PBE+D3(BJ) predicts that hexagonal CuMgO2 in P-6m2 has a volume of 12.5 Å³ per atom.

PET-OMat-S (machine-learned potential) gives tetragonal zirconium titanate in I-4m2 (+1.5% biaxial strain parallel to (001)) a volume of 13.3 Å³ per atom.

PBEsol gives Li2CrF6 in P42/mnm (+1% uniaxial strain along [001]) a volume of 10.3 Å³ per atom. When unstrained Li2CrF6 (P21/c) is measured, the volume is 10.38 Å³/atom (diffraction).

PET-OMat-S (machine-learned potential) gives rhombohedral EuSrAsI in R3m a volume of 35.2 Å³ per atom.

PBEsol predicts that AlInN2 in P4/mmm has a volume of 10.7 Å³ per atom.

PET-MAD-S 1.6+D3(BJ) (machine-learned potential) gives trigonal selenium in P3121 (+1.5% biaxial strain parallel to (0001)) (remark: doubtful: it relaxed to a cell whose proportions differ from the given one's by over 8%) a volume of 28.3 Å³ per atom. In experiments on unstrained Se (P3221), the volume is 27.10 Å³/atom (diffraction).

PET-OMat-S (machine-learned potential) predicts that cubic LiAuPbAl in F-43m has a volume of 21.2 Å³ per atom.

PBEsol predicts that orthorhombic HfTiC2 in Pmmn has a volume of 11.1 Å³ per atom.

PBEsol predicts that tetragonal Ca2ZnN2 in I4/mmm (+1.6% biaxial strain parallel to (001)) has a volume of 16.1 Å³ per atom. In the lab, unstrained Ca2ZnN2 (I4/mmm) shows a volume of 16.26 Å³/atom (diffraction).

PBE+D3 gives InLiH2F2 in R3m (at 8 GPa) a volume of 9.9 Å³ per atom.

PBEsol gives tetragonal Si4C3Ge in P-4m2 a volume of 12.3 Å³ per atom.

PBE predicts that cubic LiBaLaTeO6 in F-43m has a volume of 13.1 Å³ per atom.

r²SCAN predicts that ZrSi3C2Ge2 in Cmm2 (at 5 GPa) has a volume of 15.6 Å³ per atom.

PBE+D3(BJ) predicts that trigonal GeSSe in P3m1 (-0.8% biaxial strain parallel to (0001)) has a volume of 20.5 Å³ per atom.

PET-OMAD-S (machine-learned potential) gives brizziite (sodium antimonate) (+1.2% biaxial strain parallel to (0001)) a volume of 13.5 Å³ per atom. As measured, unstrained NaSbO3 (R-3) has a volume of 12.92 Å³/atom (diffraction).

PBE gives tetragonal NbAl2 in I4/mmm a volume of 16.5 Å³ per atom.

PBE gives orthorhombic MgCd2PbO4 in Amm2 a volume of 17.4 Å³ per atom.

PBE predicts that hexagonal molybdenum mononitride in P63/mmc has a volume of 10.1 Å³ per atom. In experiments on MoN (P63mc), the volume is 10.01 Å³/atom (diffraction).

LDA predicts that trigonal Te in P3121 (-1.2% uniaxial strain along [1-100]) has a volume of 31.9 Å³ per atom. Measurements on unstrained Te (P3121) find a volume of 33.99 Å³/atom (diffraction).

vdW-DF2 predicts that antifluorite potassium oxide has a volume of 23.1 Å³ per atom. Experiment gives it a volume of 22.22 Å³/atom (diffraction).

GFN1-xTB (tight binding) gives NbW2MoS8 in P3m1 a volume of 17.0 Å³ per atom.

PET-OMAD-S (machine-learned potential) predicts that B1 tantalum carbide (-1.5% uniaxial strain parallel to [111]) has a volume of 10.9 Å³ per atom. In the lab, unstrained TaC (Fm-3m) shows a volume of 11.04 Å³/atom (diffraction).

PET-MAD-S 1.6+D3(BJ) (machine-learned potential) predicts that rhombohedral In2Ga3PAs4 in R3m (at 4 GPa) has a volume of 22.8 Å³ per atom.

PBE gives cubic terbium nitride in Fm-3m (+0.8% uniaxial strain parallel to [111]) a volume of 14.9 Å³ per atom. When unstrained TbN (Fm-3m) is measured, the volume is 15.01 Å³/atom (diffraction).